Computed values

compound & symmetry & case & expt. & functional & remark & result \\
\hline
B6O & R-3m & +1.6% uniaxial strain along [1-100] & - & BLYP & doubtful & mh* (harmonic average over directions) 0.562 m_0 \\
NiHfGe & F-43m & - & - & WC & - & mh* (harmonic average over directions) 0.533 m_0 \\
LiInHf2O6 & Pmm2 & - & - & DFT-PBE & doubtful & mh* (harmonic average over directions) 3.893 m_0 \\
CdMg2Cl6 & C2/m & - & - & GLLB-SC & doubtful & mh* (harmonic average over directions) 2.311 m_0 \\
CdZn3S2Se2 & Cmm2 & +2.4% biaxial strain in the (100) plane, other dimensions held & - & PBEsol+D3 & - & mh* (harmonic average over directions) 0.287 m_0; ΔE vs. the undeformed cell 12.93 meV atom⁻¹; average of the two in-plane principal stresses (tension taken as positive) 3.668 GPa \\
3R-AlCuO2 & - & - & hole mass 0.6 m_e (delafossite 3R, single crystal, in the basal plane, 300 K, ARPES) & DFT (LDA) & doubtful & mh* (harmonic average over directions) 2.012 m_0 \\
Mg5S3Se2 & R3m & - & - & DFT-PBE & - & mh* (harmonic average over directions) 0.756 m_0 \\
AlGaSc2O6 & P-6m2 & pressurized to 16 GPa & - & RPBE & - & mh* (harmonic average over directions) 1.079 m_0 \\
MoWS2Se2 & P-6m2 & - & - & PBE+D3(BJ) & - & mh* (harmonic average over directions) 0.756 m_0; arithmetic mean of the Voigt and Reuss shear moduli 45.39 GPa; Hill Young's modulus EH 108.9 GPa; elastic stiffness c11 218.6 GPa; elastic stiffness c12 46.29 GPa \\
MoWS4 & P-6m2 & (0001) in-plane biaxial strain of +1.2% & - & LDA (VWN) & - & mh* (harmonic average over directions) 0.621 m_0 \\
HfGe2TiO8 & C2/m & (010) in-plane biaxial strain of +2% & - & DFT (r2SCAN) & - & mh* (harmonic average over directions) 1.893 m_0; ΔE vs. the undeformed cell 9.656 meV atom⁻¹; average of the two in-plane principal stresses (tension taken as positive) 7.505 GPa \\
Hf3Zr3N4O6 & Cm & - & - & DFT-PBE & doubtful & mh* (harmonic average over directions) 1.464 m_0 \\
TaPb2ScO6 & Pmm2 & uniaxial strain ∥ [001]: -2% & - & DFT (r2SCAN) & doubtful & mh* (harmonic average over directions) 0.587 m_0 \\
rock-salt CsH & - & - & - & DFT (LDA) & - & mh* (harmonic average over directions) 0.528 m_0 \\
ReMo2NbS8 & - & ultrathin sheet & - & GFN1-xTB (tight binding) & - & mh* (harmonic average over directions) 2.078 m_0 \\
NbScSr2O6 & Pmm2 & - & - & DFT-PBEsol & doubtful & mh* (harmonic average over directions) 1.450 m_0 \\